First-principles data

| Formula | Space group | System | Method | Remark | Result | expt. |
|---|---|---|---|---|---|---|
| monoclinic dicalcium germanate | P2₁/c, No. 14 | Ge_Ca[0] center (site 2 of 2), 28-atom cell, from the pure elements | r²SCAN | - | formation energy E_f 5.40 eV | - |
| β-YPS(110) | C2/m, No. 12 | 10.7 Å film | GGA-PBEsol | - | surface energy 1.04 J m-2 | - |
| YAl2InN4 | Cmmm | - | PET-OMat-S (machine-learned potential) | - | mean atomic volume 11.6 Å³/atom | - |
| monoclinic AlNbN₂Br₂ | Pm, No. 6 | - | PBE+D3(BJ) | - | mean interlayer spacing ⟨d⟩ 5.612 Å | - |
| MgV2O6 | C2/m | - | GGA-PBEsol | - | lattice constant a 9.872 Å; b 3.460 Å; c-axis length 7.001 Å; theoretical density 3.116 g/cc; average nearest-neighbour interatomic distance 1.737 Å; conventional unit cell angle β 98.07 deg | a = 9.296, b = 3.5, c = 6.741 Å (monoclinic brannerite-type, powder XRD, on the paper's own axes) |
| WMo3N4 | P-6m2 | O substituting for N (next to 3 Mo and 3 W), 1 in 16 | AM05 | - | electronic DOS in a window of about ±0.4 eV centered on the Fermi energy 0.425 states/eV per atom | - |
| monoclinic In₂PAs | Pm, No. 6 | - | PET-OMAD-S (machine-learned potential) | - | mean atomic volume 26.8 Å³/atom | - |
| Sc2CSe | R-3m | (11-20) surface, 3.5 Å film | GGA-PBEsol | - | IP 4.29 eV | - |
| tetragonal LaFe₂Si₂(100) | I4/mmm, No. 139 | 8.1 Å film | GGA-PBE | doubtful | surface energy 1.99 J m-2 | - |
| wurtzite gallium mononitride(10-10) | - | 5.5 Å film | vdW-DF-cx | - | EA 3.93 eV | electron affinity 4.06 eV ((10-10) face, scanning tunnelling spectroscopy in vacuum) |
| rhombohedral MgAu₂TiGe₂ | R3m, No. 160 | Sb_Ge center (10-fold site), 1 in 8 | LDA | doubtful: it includes the strain energy of another functional's geometry | ΔE_sub 0.52 eV | - |
| orthorhombic HfTiNbN₃(010) | Imm2, No. 44 | 4.4 Å film | GGA-PBE | doubtful: it includes the strain energy of another functional's geometry | surface energy 1.20 J m-2 | - |
| boron monophosphide | - | (110) surface slab, about 10 Å thick | HSE06@PBE | - | computed minimum direct band gap 2.371 eV | - |
| orthorhombic SnGeSi₄ | C222₁, No. 20 | - | r²SCAN | - | theoretical density 3.709 g/cc; average nearest-neighbour interatomic distance 2.421 Å; lattice constant a 5.668 Å; b 16.96 Å; c-axis length 5.657 Å; mean nearest-neighbour (NN) distance of germanium for a coordination number of 4 2.403 Å | - |
| YSc2N3 | Immm | - | SevenNet-0 (machine-learned potential) | - | Hill shear modulus 105.1 GPa; isotropic Young's modulus in the Voigt–Reuss–Hill (VRH) scheme 268.1 GPa | - |
| MnP-type nickel monosilicide(100) | - | 10.4 Å film | LDA | doubtful: it includes the strain energy of another functional's geometry | surface energy 2.55 J m-2 | - |